PET-OMAD-S+D3(BJ) (machine-learned potential) gives TiSn3S5Se3 (P3m1) (-2.4% uniaxial strain along [1-100]) an E_strained − E_unstrained of 4.268 meV atom⁻¹ and a uniaxial tensile stress (negative in compression) of -2.712 GPa.
DFT (PBEsol) predicts that Sr3MgCoO6 (R-3c) (no spin) has an atomic volume of 12.6 Å3/atom.
DFT-LDA gives an isolated sheet of MoTe2 (-1% uniaxial strain in its plane, at right angles to a shortest lattice vector) a work function φ of 4.83 eV.
DFT (PBEsol) predicts that Ag2GeO2 (C2/c) has a minimum distance from O to its nearest neighbors of 1.921 Å and a distance from O to its farthest first-shell neighbor of 2.202 Å.
rSCAN predicts that ordered Mg0.2Hg0.2Zn0.6S (R3m) has an effective mass of electrons of 0.20 m_0.
PET-OMAD-S (machine-learned potential) gives a sheet of PtTe2 a softest optical mode frequency at q = 0 (negative if unstable) of 130.2 cm-1.
DFT (PBEsol) gives Ba (I4/mmm) a near-Fermi-level density of states (DOS, window half-width ≈ 0.4 eV) of 1.399 states/eV per atom, a Voigt–Reuss–Hill shear modulus of 6.39 GPa, an E_Hill of 15.63 GPa, an energy relative to the body-centred cubic (bcc) structure of -4.70 meV atom⁻¹ and a Poisson's ratio (Voigt–Reuss–Hill average) of 0.224. Experiment gives Ba (A2, Im-3m) a Poisson's ratio of 0.28 (298 K). Experiment gives Ba (bcc, Im-3m) a shear modulus of 4.9 GPa and a Young's modulus of 12.4 GPa.
DFT-LDA predicts that rocksalt VH has a near-Fermi-level density of states (DOS, window half-width ≈ 0.2 eV) of 0.772 states/eV per atom and an average electron speed at the Fermi level of 3.187 10⁵ m/s.
PET-OMat-S (machine-learned potential) gives La2Ag2Ti3O10 (I4/mmm) (at 10 GPa) an atomic volume of 12.0 Å3/atom. Experiment gives La2Ag2Ti3O10 (I4/mmm) at ambient pressure a volume of 12.43 Å³/atom (diffraction).
r2SCAN meta-GGA gives phenacite-type Ge3N4 (+0.5% biaxial strain in the (0001) plane) a theoretical minimum vertical band gap of 2.490 eV.
DFT (PBE) gives ordered In0.5Ga0.5N (P3m1) (at 6 GPa) an atomic volume of 13.4 Å3/atom.
DFT-LDA predicts that Ga2B4N3P3 (P3m1) has a near-Fermi-level density of states (DOS, window half-width ≈ 0.4 eV) of 0.177 states/eV per atom.
MACE-MPA-0 (machine-learned potential) predicts that ordered Hf0.5Zr0.5As2 (Pmn21) has an atomic volume of 19.0 Å3/atom.
PET-MAD-S 1.6 (machine-learned potential) predicts that NbMo3As4 (Pm) (+1% biaxial strain in the (001) plane) has an E_strained − E_unstrained of 1.868 meV atom⁻¹ and an avg. in-plane stress (+ = tension) of 1.786 GPa.
DFT (PBE) gives ordered Ga0.875Al0.125P0.375As0.625 (Cm) (-1.5% uniaxial strain along [001]) a length of lattice vector a of 26.26 Å, a b of 4.019 Å, a cell parameter along the c axis of 6.816 Å, a theoretical density of 4.551 g/cc, an average nearest-neighbor distance ⟨dNN⟩ of 2.414 Å and a minimum distance from As to its nearest neighbors of 2.442 Å.
PBE+U predicts that EuFe2Al10 (Cmcm) has a length of lattice vector a of 8.981 Å, a b of 10.21 Å and a cell parameter along the c axis of 9.060 Å.
r2SCAN meta-GGA predicts that BiSbSe3 (R3m) (at 2 GPa) has a volumetric strain of -4.570 %.
DFT (PBE) gives Al2NP (Pmc21) (remark: doubtful) a static relative permittivity of 12.1.
MEAM (force field) predicts that CoFe (P-6m2) (remark: not the ground state) has an atomic volume of 11.4 Å3/atom. As measured, CoFe (Pm-3m) has a volume of 11.66 Å³/atom (diffraction).
DFT (PBE) predicts that Rb4IrAuC4 (P-3m1) has a theoretical band gap of 0.54 eV.
LDA (VWN) gives HfZrS4 (P-3m1) (-2.4% uniaxial strain along [1-100]) a theoretical band gap of 0.48 eV.
CHGNet 0.3.0 (machine-learned potential) predicts that ordered In0.25Ga0.75N (Cm) has an atomic volume of 12.7 Å3/atom.
PET-OMAD-S (machine-learned potential) predicts that NbMoRu2 (P4/mmm) (+1.5% biaxial strain in the (100) plane) (remark: without LO-TO splitting) has a highest Γ-point phonon frequency of 206 cm-1.
DFT (PBEsol) gives Mg3Cd2O5 (I4/mmm) (-1.2% biaxial strain in the (100) plane) an E_strained − E_unstrained of 3.047 meV atom⁻¹ and an avg. in-plane stress (+ = tension) of -3.471 GPa.
PET-MAD-S 1.6 (machine-learned potential) predicts that L12 TaCo3 (Pm-3m) (at 1.5 GPa) has an atomic volume of 11.6 Å3/atom. As measured, TaCo3 (Pm-3m) at ambient pressure has a volume of 12.36 Å³/atom (diffraction).
PW91 predicts that an isolated sheet of ordered WS0.5Se1.5 (+2% uniaxial strain in its plane, at right angles to a shortest lattice vector) has a directionally averaged hole effective mass (harmonic mean) of 0.424 m_0.
LAK predicts that SiGeP2O (P21) has an effective mass of electrons of 0.44 m_0.
revPBE predicts that an isolated sheet of PbS has a conduction band minimum below the vacuum level of 2.53 eV.
DFT (PBEsol) gives TaNbO5 (P21/m) (-1.2% uniaxial strain along [010]) a length of lattice vector a of 3.904 Å, a b of 3.786 Å, a cell parameter along the c axis of 13.04 Å, a theoretical density of 6.097 g/cc, an average nearest-neighbor distance ⟨dNN⟩ of 1.883 Å and a minimum distance from Ta to its nearest neighbors of 1.870 Å.
DFT (PBE) gives ordered PtGe0.125Si0.875 (Cm) a near-Fermi-level density of states (DOS, window half-width ≈ 0.4 eV) of 0.257 states/eV per atom.
PET-OMat-S (machine-learned potential) gives V6PtSi (Pm-3) (-1.5% biaxial strain in the (001) plane) (remark: without LO-TO splitting) a highest Γ-point phonon frequency of 344 cm-1.
DFT (PBEsol) predicts that ordered Sc0.6Ga0.4N (C2/m) has a heat of formation of -1.28 eV/atom.